HSE06 run on UTi₂TeO₁₀ (No. 15) finished: computed band gap = 3.80 eV
r2SCAN+D4, averaged at 300 K run on AgBiS₂ (No. 166) finished: mean hole mass = 0.33 mₑ
self-consistent phonons (a learned potential corrected by PBEsol, on DFT's structure as the potential relaxed it when warm) run on Ba₃O₂Te (No. 71), temperature: 1200 finished: lowest static frequency in the superlattice at 1200 K by SCPH in a potential corrected to PBEsol = 16 cm⁻¹, static frequency of the softest mode that doubles the cell at 1200 K by SCPH in a potential corrected to PBEsol = 28 cm⁻¹, static frequency of the lowest optical mode at Γ at 1200 K by SCPH in a potential corrected to PBEsol = 44 cm⁻¹, static frequency of the lowest optical mode at Γ, if it's polar, at 1200 K by SCPH in a potential corrected to PBEsol = 44 cm⁻¹, anharmonicity σ at 1200 K by SCPH as relaxed by a learned potential corrected to PBEsol = 0.57, volume at 1200 K by SCPH in a potential corrected to PBEsol = 29.14 Å³ per atom
r2SCAN run on LiAlS₂ (No. 33) finished: electronic permittivity = 3.99, lowest optical vibration at Γ = 97 cm⁻¹, highest vibration at Γ, with the longitudinal shift = 528 cm⁻¹, mean frequency of the polar vibrations = 379 cm⁻¹
HSE06 run on LaVN₃ (No. 1) finished: computed band gap = 1.62 eV
r2SCAN+rVV10 run on SeSBr2 (Cc) finished: hole mass in the heaviest direction = 14.19 mₑ, holes' distance to the next band at their edge = 0.39 eV, electrons' least distance to the next band, among the states near their edge = 0.00 eV, holes' least distance to the next band, among the states near their edge = 0.15 eV, mean mass of the heavier carrier = 2.31 mₑ, ratio of the heavier carrier's mean mass to the lighter one's = 2.06
r2SCAN run on A15 Cr₃Pt, spin-unpolarized finished: density = 11.70 g/cm³, cohesive energy = 3.83 eV/atom, states at Fermi level = 1.502 per eV per atom
the Bethe-Salpeter equation (on r2SCAN's bands) run on Cs₂PbSnF₆ (No. 146) finished: binding energy of the lowest singlet exciton by the Bethe-Salpeter equation = 0.858 eV, height of the first bright exciton above the lowest singlet = 0.000 meV, total oscillator strength of the first bright exciton = 4.94 per nm³, best-polarised oscillator strength of the first bright exciton = 7.4 per nm³, height of the lowest singlet exciton above the lowest triplet = 842.9 meV
self-consistent phonons (a learned potential corrected by r2SCAN, on DFT's structure as the potential relaxed it when warm) run on CuScTeS (No. 11), temperature: 300 finished: lowest static frequency in the superlattice at 300 K by SCPH in a potential corrected to r2SCAN = 24 cm⁻¹, static frequency of the softest mode that doubles the cell at 300 K by SCPH in a potential corrected to r2SCAN = 30 cm⁻¹, static frequency of the lowest optical mode at Γ at 300 K by SCPH in a potential corrected to r2SCAN = 70 cm⁻¹, anharmonicity σ, with zero-point motion, at 300 K by SCPH in a potential corrected to r2SCAN = 0.27, volume at 300 K by SCPH in a potential corrected to r2SCAN = 23.91 Å³ per atom, vibrational free energy at 300 K by SCPH in a potential corrected to r2SCAN = -23.6 meV per atom
r2SCAN+rVV10 run on Cs₂NaAlSb₂ (No. 72) finished: energy of formation = -0.65 eV/atom
r2SCAN run on CaCuZnP₂ (No. 156) finished: energy of formation = -0.69 eV/atom
r2SCAN, averaged at 300 K run on CsPb₂Nb₃O₁₀ (No. 123) finished: mean hole mass = 0.78 mₑ
r2SCAN run on K₇AuC₅₈ (No. 10) finished: volume = 13.1 Å³/atom
r2SCAN run on Hf₃GeO₈ (No. 1) finished: electronic permittivity = 4.45, lowest optical vibration at Γ = 80 cm⁻¹, highest vibration at Γ, with the longitudinal shift = 800 cm⁻¹, mean frequency of the polar vibrations = 241 cm⁻¹
HSE06 run on LiNbO3 (Pnma) finished: volume = 10.5 Å³/atom; vs lab value: LiNbO3 (R3c): volume = 10.62 Å³/atom (300 K, diffraction)
the Wannier-Mott model (on r2SCAN's masses and permittivity) run on Zn₂OF₂ (No. 15) finished: binding energy of the exciton by the Wannier-Mott model = 0.382 eV, radius of the exciton by the Wannier-Mott model = 6.2 Å